Simulation summary

With r²SCAN, we obtain for neutral interstitial Ir in BaIrPdIn2 (space group P4/nmm) (30-atom supercell) a DOS near E_F (about ±0.4 eV) of 0.506 states/eV per atom.

In experiments on Nd2Ru2O7 (Fd-3m), the ordered moment is 1.54 μB (for Nd, at 0.4 K, by neutron diffraction, on a powder). With PBEsol, we obtain for Nd2Ru2O7 (space group I4_1/amd) a DOS near E_F (about ±0.4 eV) of 1.605 states/eV per atom, a spin polarization P close to the Fermi level of 58.80 % and a largest on-site spin moment of 2.779 μB.

Calculations on RbCaCO3F (11-20) (space group P-6m2) (7.7 Å thick) with r2SCAN+D3(BJ)-ATM yield a valence band maximum below the vacuum level of 5.77 eV.

Calculations on the (100) surface of Nb7Ru (space group I4/mmm) (11.4 Å film) with HSE06 (remark: doubtful) yield a DOS near E_F (about ±0.2 eV) of 0.656 states/eV per atom.

With r²SCAN, we obtain for La3Ni2N3SbP (space group Cmcm) a mean Sb NN distance of 2.084 Å.

Calculations on Sc3Ir2Co (space group P-3m1) with r2SCAN+rVV10 yield a DOS near E_F (about ±0.4 eV) of 0.335 states/eV per atom, a spin polarization P close to the Fermi level of 7.37 % and a largest on-site spin moment of 1.361 μB.

With PBEsol, we obtain for a (10-10) surface slab of AuGa (ca. 10 Å thick, outermost gallium exchanged for silicon) an average nearest-neighbor distance of 2.574 Å, a thickness between the outermost atoms of 8.203 Å and a nearest-neighbor distance between a substituted site and the rest of the film of 2.528 Å.

Calculations on Sr substituting for Ba in Ba2Mg17 (space group R-3m) (1 in 4) with AM05 (remark: doubtful: it includes the strain energy of another functional's geometry) yield a ΔE_sub of 0.22 eV.

Calculations on a (001) film of MgV5Ru6 (about 13 Å thick ({110} on the underlying cubic axes)) with HSE03 yield a vacuum work function of 4.96 eV.

Calculations on the (010) surface of TlF (space group Pmmn) (8.9 Å film) with r²SCAN yield an electron affinity (EA) of 2.43 eV.

With HSE06, we obtain for SrPtTeO6 (11-20) (space group P312) (5.2 Å thick) a valence band maximum below the vacuum level of 7.19 eV.

With HSE06, we obtain for Cd3BeS2Te2 (space group Pm) a computed band gap of 1.27 eV.

Calculations on AgIn8 (space group I4/mmm) with PBEsol yield a K_0 of 48 GPa.

Experimentally, Cu2GeS3 (Cc) has a formation enthalpy of -213.7 kJ/mol (298 K, EMF with Cu4RbCl3I2 solid electrolyte). With BEEF-vdW, we obtain for monoclinic Cu2GeS3 (space group Cc) (remark: doubtful: it includes the strain energy of another functional's geometry) an E_f of -0.36 eV/atom.

Calculations on Sb incorporated on the Se sublattice (site 1 of 2) in a sheet of Zr3S2Se4 (site fraction 1/12) with TASK (remark: doubtful) yield a vacuum work function of 5.78 eV.

Calculations on Si incorporated on the Ga sublattice (site 1 of 3) in Sr2Ir3PtGa4 (space group P-4m2) (site fraction 1/16) with HSE06 yield a ΔE_sub of -0.47 eV.

Calculations on Hf5Se4 (110) (space group I4/m) (7.3 Å thick) with r²SCAN yield an average nearest-neighbor distance of 2.725 Å, a height difference between the highest and lowest nuclei in the film of 4.827 Å and a minimum interatomic distance of 2.700 Å.

With HSE06, we obtain for InGa6AlN8 (space group F-43m) a computed maximum bandgap in the neighbourhood of the Fermi energy of 2.717 eV and a computed HOMO-LUMO energy gap ΔE_HL of 2.717 eV.

Calculations on P substituting for Te (site 1 of 3) in Hg2SeTe (space group P3m1) (1 in 9) with PBEsol yield a ΔE_sub of 0.68 eV.

Calculations on I incorporated on the Te sublattice in Sc6RuTe2 (space group P31m) (site fraction 1/6) with HSE06 yield a ΔE_sub of 1.51 eV.

With PBEsol, we obtain for Ru incorporated on the Ti sublattice in β-Al2TiO5 (space group Cmcm) (25% Ru-doped) (remark: doubtful: the cell isn't fully relaxed) a total spin magnetic moment of the cell of 2 μB and a largest on-site spin moment of 1.146 μB.

With r²SCAN, we obtain for an ultrathin sheet of Hf2TiSe2Te4 (space group C2/m) (2L) a computed band gap of 0.00 eV.

With r²SCAN, we obtain for a neutral vacancy on the Te sublattice (site 5 of 6) in Mg3Cd2HgTe6 (space group Cm) (36-site supercell, all Δμ = 0 relative to the elemental phases) a defect formation energy of 2.41 eV.

Calculations on NbSi7N8O4 (space group P1) (far pair) with HSE06 yield a computed maximum bandgap in the neighbourhood of the Fermi energy of 2.299 eV, a computed HOMO-LUMO energy gap ΔE_HL of 1.883 eV, a total spin magnetic moment of the cell of 2 μB, a largest on-site spin moment of 0.486 μB and an E_int of the pair (< 0 for attraction) of -0.420 eV.